DFT results

Crystal; Symmetry; System; Method; Remark; Result; lab value
hexagonal TiNbS₂Se₂; P6̄m2; at 1.5 gigapascals; PBE+D3(BJ); -; DOS within ~0.2 eV of EF 0.528 states/eV per atom; -
orthorhombic PbSe; Cmcm; using the PbS cell parameters; rev-vdW-DF2; -; "nearest-neighbor distance averaged over all atoms 2.841 Å; mean distance d_avg of the 5 nearest atoms from the Se site 2.955 Å"; -
trigonal ordered Ge₀.₆₂₅Si₀.₃₇₅; P3m1; -; PBE; -; cell volume per atom 22.4 Å³/atom; -
Mg4SnSiO8; P2/m; -; PBE; -; "volumetric mass density 4.280 g/cm3; nearest-neighbor distance averaged over all atoms 1.956 Å; length of lattice vector a 5.124 Å; lattice constant b 2.973 Å; unit-cell edge length c 9.482 Å; cell angle beta (conventional cell) 92.42 degrees"; -
trigonal ordered Ge₀.₂₅Si₀.₇₅; P3m1; -; CHGNet 0.3.0 (machine-learned potential); without LO-TO splitting; ω_max(Γ) 375 1/cm; Ge0.25Si0.75 (diamond-type random alloy, Fd-3m): highest zone-centre phonon 502 cm⁻¹ (film, 300 K, Raman scattering)
monoclinic ordered Ge₀.₃₇₅Si₀.₆₂₅; Cm; -; PET-OMat-S (machine-learned potential); -; cell volume per atom 22.5 Å³/atom; -
monoclinic VPtTe₄; P2/m; (100) in-plane biaxial strain of +3%, no out-of-plane cell relaxation; PBE+D3(BJ); -; "DOS within ~0.2 eV of EF 0.685 states/eV per atom; near-EF spin polarization 53.14 %; highest spin moment of any atom 1.607 Bohr magnetons; average in-plane stress (tensile positive) 3.686 GPa"; -
η-Hf₃N₂; -; -; LDA; -; DOS within ~0.2 eV of EF 0.338 states/eV per atom; -
Cu2PbGeSe4; I-4; -4.5% biaxial strain in the (001) plane, other dimensions held; PBE; -; "E_strain 38.32 meV per atom; average in-plane stress (tensile positive) -5.644 GPa"; -
TiGeSi2O8; Imm2; -; MACE-MPA-0 (machine-learned potential); without LO-TO splitting; ω_max(Γ) 876 1/cm; -
cubic Li₂LaIn; Fm3̄m; using the Li₂LuIn cell parameters; PBE; -; calculated bandgap energy 0.00 eV; -
rhombohedral Ag₂TaNbO₆; R3; -; r2SCAN; doubtful: it includes the strain energy of another functional's geometry; formation energy -2.12 eV per atom; -
monoclinic SnWSe₄; P2/m; -; LDA; -; formation energy -0.28 eV per atom; -
tetragonal Ba₃Mn₂O₅F₂; I4/mmm; -; PBE+U; -; "length of lattice vector a 3.984 Å; unit-cell edge length c 23.32 Å"; -
trigonal ordered Cd₀.₅Zn₀.₅O; P3m1; +1.5% (0001) biaxial strain; revPBE; -; cell volume per atom 15.2 Å³/atom; -
BaSrTi2O6; Fm-3m; -; PET-OMat-S+D3(BJ) (machine-learned potential); -; cell volume per atom 12.5 Å³/atom; -
Al3BP2As2; Pmm2; -; SevenNet-0 (machine-learned potential); without LO-TO splitting; ω_max(Γ) 614 1/cm; -
NbCo3; Pm-3m; on the lattice of NbRu3; PBE; -; Debye characteristic temperature from elastic data 343.4 K; -
trigonal Cu₂InGaO₄; P3̄m1; +2.4% (0001) biaxial strain; r²SCAN+rVV10; -; calculated bandgap energy 0.50 eV; -
orthorhombic HfIr₃Rh₃As₄; Amm2; -; rev-vdW-DF2; -; cell volume per atom 15.9 Å³/atom; -
GeSiS4; I-4; +2.4% uniaxial strain along [110]; PBE; -; CBM effective mass 1.24 m₀; -
WSe₂; -; two-dimensional (2D) nanosheet; PBE; -; IP 5.09 eV; -
tetragonal Al₃As₂Sb; I4̄m2; ε = +1.5% along [001], all other strain components zero; HSE06@PBE; -; calculated bandgap energy 1.79 eV; -
tetragonal CrNi₃Tl₂Se₄; P4̄m2; ε = +1% along [001], all other strain components zero; SevenNet-0 (machine-learned potential); doubtful: it relaxed to a cell whose proportions differ from the given one's by over 8%; "E_strain 0.244 meV per atom; tension-positive uniaxial stress 0.369 GPa"; -